Computed values

Q: What does HSE06 hybrid DFT give for Ca substituting for Sr in Sr₂AgAuO₄ (space group C2/m, #12) (1 in 6)?
A: The theoretical largest energy gap near the Fermi level is 2.601 eV and the theoretical HOMO-LUMO energy gap ΔEHL is 2.601 eV.

Q: What does HSEsol give for La substituting for Y in Ba₂YB₂O₆Cl (space group P2₁/m, #11) (1 in 4)?
A: The theoretical largest energy gap near the Fermi level is 5.601 eV and the theoretical HOMO-LUMO energy gap ΔEHL is 5.601 eV.

Q: What does HSE06 hybrid DFT give for N substituting for O in Sr2ScRuO6 (space group R-3) (1 in 18) (remark: not the ground state; doubtful: the cell isn't fully relaxed)?
A: The theoretical largest energy gap near the Fermi level is 1.559 eV, the theoretical HOMO-LUMO energy gap ΔEHL is 1.559 eV, the cell spin magnetic moment is 6 μB and the maximum local spin moment is 1.833 μB.

Task: estimate the HSE06 hybrid DFT result for H substituting for O (site 3 of 3) in thortveitite-type In₂Si₂O₇ (1 in 28).
Answer: theoretical largest energy gap near the Fermi level 4.404 eV and theoretical HOMO-LUMO energy gap ΔEHL 0.000 eV

Q: What does DD-r2SCANH give for Y substituting for Hf in ferroelectric orthorhombic HfO₂ (12.5% Y)?
A: The theoretical largest energy gap near the Fermi level is 5.322 eV, the theoretical HOMO-LUMO energy gap ΔEHL is 1.020 eV, the cell spin magnetic moment is 1 μB and the maximum local spin moment is 0.499 μB.
In the lab, undoped HfO2 (phase not stated) shows a band gap of 5.8 eV (approximate).

Task: estimate the DFT (PBEsol) result for Zn substituting for Ga in Ga₂Se₂Te (space group I4₁md, #109) (1 in 16).
Answer: theoretical largest energy gap near the Fermi level 1.488 eV and theoretical HOMO-LUMO energy gap ΔEHL 0.000 eV

Task: estimate the HISS result for 2H-SnS2 (space group P-3m1).
Answer: theoretical largest energy gap near the Fermi level 2.684 eV and theoretical HOMO-LUMO energy gap ΔEHL 2.684 eV
Experimentally, it has a band gap of 2.25 eV (2H polytype, hexagonal layered, single crystal, 300 K, FTIR optical absorption).

Task: estimate the PBEsol+D3(BJ) result for Zn substituting for B (site 4 of 4) in B₃Si (space group C2/m, #12) (1 in 48) (remark: doubtful: the moment doesn't fit the electron count, so bands are partly filled on this k-mesh).
Answer: theoretical largest energy gap near the Fermi level 0.396 eV and theoretical HOMO-LUMO energy gap ΔEHL 0.000 eV
In experiments on undoped B3Si (Imma), the band gap is 2.0 eV (diffuse reflectance).

Q: What does SCAN+rVV10 give for ordered Ba₀.₅Sr₀.₅WO₄ (space group I4̄m2, #119)?
A: The theoretical largest energy gap near the Fermi level is 5.055 eV and the theoretical HOMO-LUMO energy gap ΔEHL is 5.055 eV.

Task: estimate the HSE06 hybrid DFT result for a neutral Al-on-In antisite (next to 4 P) in In3AlP3Sb (space group Pm) (32-atom cell).
Answer: theoretical largest energy gap near the Fermi level 0.528 eV and theoretical HOMO-LUMO energy gap ΔEHL 0.528 eV

Task: estimate the HISS result for Se substituting for O (site 4 of 6) in ZrW₂O₈ (space group Pmn2₁, #31) (1 in 32).
Answer: theoretical largest energy gap near the Fermi level 3.704 eV and theoretical HOMO-LUMO energy gap ΔEHL 3.704 eV
When undoped ZrW2O8 (P213) is measured, the band gap is 4.0 eV (powder).

Q: What does HSE06 hybrid DFT give for P substituting for N in Ba2NH (space group R3m) (1 in 7)?
A: The theoretical largest energy gap near the Fermi level is 2.278 eV and the theoretical HOMO-LUMO energy gap ΔEHL is 2.278 eV.

Q: What does HSE06 hybrid DFT give for Ba₃Hf₂ZrO₉ (space group P3̄m1, #164)?
A: The theoretical largest energy gap near the Fermi level is 4.989 eV and the theoretical HOMO-LUMO energy gap ΔEHL is 4.989 eV.

Task: estimate the DSH result for double perovskite Ba₂MgUO₆.
Answer: theoretical largest energy gap near the Fermi level 5.468 eV and theoretical HOMO-LUMO energy gap ΔEHL 5.468 eV

Task: estimate the HSE06 hybrid DFT result for a neutral Zn-on-S antisite defect (site 1 of 6) in ordered Cd₀.₁₂₅Zn₀.₈₇₅S₀.₇₅Se₀.₂₅ (space group P3m1, #156) (48-atom cell).
Answer: theoretical largest energy gap near the Fermi level 1.508 eV and theoretical HOMO-LUMO energy gap ΔEHL 0.000 eV

Q: What does mBJ give for Cd substituting for Mg (site 1 of 2) in clinopyroxene MgGeO₃ (1 in 8)?
A: The theoretical largest energy gap near the Fermi level is 4.538 eV and the theoretical HOMO-LUMO energy gap ΔEHL is 4.538 eV.
In the lab, undoped MgGeO3 (Pbca) shows an optical gap of 5.68 eV (polycrystal, 295 K, diffuse reflectance).